Calculated properties

With B3PW91, we obtain for GeSe2 (I-42d) (cell parameters taken from GeS2) a calculated direct gap E_g,dir of 2.975 eV. In experiments on unstrained GeSe2 (P21/c), the band gap is 2.74 eV (at an unstated temperature).
With r²SCAN, we obtain for Ga3Al5As8 (Cm) a min. Al–1NN distance of 2.452 Å and a longest Al–neighbour distance in the first coordination sphere of 2.458 Å.
Calculations on AgAuSc (I4mm) with optB86b-vdW+SOC yield an electronic density of states near the Fermi level (within about 0.2 eV) of 0.384 states/eV per atom.
With r²SCAN, we obtain for double perovskite CoFeLa2O6 (R-3) an enthalpy of formation of -2.7 eV/atom.
Calculations on Zn2Cd4S3Te3 (Cm) ((001) biaxial strain, ε = -0.5%) with Stillinger-Weber (force field) yield a cell volume per atom of 27 Å^3/atom.
With GGA-PBEsol, we obtain for Cd2SiO4 (I4/mmm) a calculated band gap of 0.6 eV.
With GGA-PBEsol, we obtain for Lu4SbSe3 (I4/mmm) a lowest q = 0 optical phonon frequency ν_opt (minus sign if imaginary) of 39.22 cm^-1.
Calculations on AlBN2 (P3m1) with PET-OMat-S (machine-learned potential) yield a cell volume per atom of 8 Å^3/atom.
Calculations on rock-salt HgO (at 8 GPa) with MS1 yield a cell volume per atom of 14 Å^3/atom. When HgO (Imm2) at ambient pressure is measured, the volume is 16.13 Å³/atom (diffraction).
Calculations on zinc-blende GaN (F-43m) with GFN1-xTB (tight binding) yield a cell volume per atom of 13 Å^3/atom. In experiments on GaN (P63mc), the volume is 11.52 Å³/atom (diffraction).
With PET-OMat-S (machine-learned potential), we obtain for Au2Pt9Mn (P4/mmm) a single-crystal elastic constant C44 of 57.09 GPa, a Poisson's ratio (Voigt–Reuss–Hill average) of 0.396, a polycrystalline longitudinal elastic wave velocity v_l of 3.609 km/s, a speed of sound (shear waves, polycrystal) of 1.499 km/s and a θ_D from elastic constants of 201.2 K.
Calculations on AgPdV2S4 (P312) with PET-MAD-S 1.6 (machine-learned potential) yield a bulk modulus K of 102 GPa.
Calculations on PrTlS2 (R-3m) with PBEsol+SOC yield a magnetic moment of 0.5 μ_B/atom.
With HSE06+D3(BJ), we obtain for C10H8N2O2Se (P-1) a cell volume per atom of 10 Å^3/atom.
Calculations on HgCdS2 (Pmc2_1) with GGA-PBEsol yield a total energy with respect to the Pna21-ordered phase of -0.078 meV/atom.
Calculations on RhCsS2 (R-3m) with r²SCAN (remark: without LO-TO splitting) yield a highest optical phonon frequency at Γ of 319 cm^-1.
Calculations on Nb3HfC3Si (R3m) with MACE-MPA-0 (machine-learned potential) (remark: without LO-TO splitting) yield a highest optical phonon frequency at Γ of 622 cm^-1.
With r²SCAN, we obtain for Mo3PtB4 (Pmmm) an enthalpy of formation of -0.4 eV/atom.
Calculations on Y6As2Sb3Bi (C2/m) with PET-OMAD-S (machine-learned potential) yield a polycrystalline shear modulus in the Voigt-Reuss-Hill approximation of 38.13 GPa, an aggregate Young's modulus Y (VRH) of 95.70 GPa, a Poisson's ratio (Voigt–Reuss–Hill average) of 0.255, a polycrystalline longitudinal elastic wave velocity v_l of 4.255 km/s, a speed of sound (shear waves, polycrystal) of 2.441 km/s and a θ_D from elastic constants of 268.4 K.
Calculations on Sn3Si4Ge7 (R3m) (R3m-type order, 14% pairs of dissimilar atoms) with GFN1-xTB (tight binding) yield an E_rel (reference: R3m ordering, 29% unlike pairs) of 9.800 meV/atom.
Calculations on Pd2HfMg (Fm-3m) with r2SCAN-L yield a calculated band gap of 0.0 eV.
Calculations on stannite InMn2CuSe4 (uniaxial [110] strain of +1%) with MACE-MPA-0 (machine-learned potential) yield a cell volume per atom of 26 Å^3/atom.
With MACE-MPA-0 (machine-learned potential), we obtain for TiSc2MgO (P4/mmm) a single-crystal elastic constant C44 of 65.95 GPa, a Poisson's ratio (Voigt–Reuss–Hill average) of 0.294, a polycrystalline longitudinal elastic wave velocity v_l of 6.899 km/s, a speed of sound (shear waves, polycrystal) of 3.725 km/s and a θ_D from elastic constants of 476.9 K.
Calculations on TaMoCo (I4mm) with vdW-DF-cx (remark: doubtful: it includes the strain energy of another functional's geometry) yield an enthalpy of formation of 0.1 eV/atom.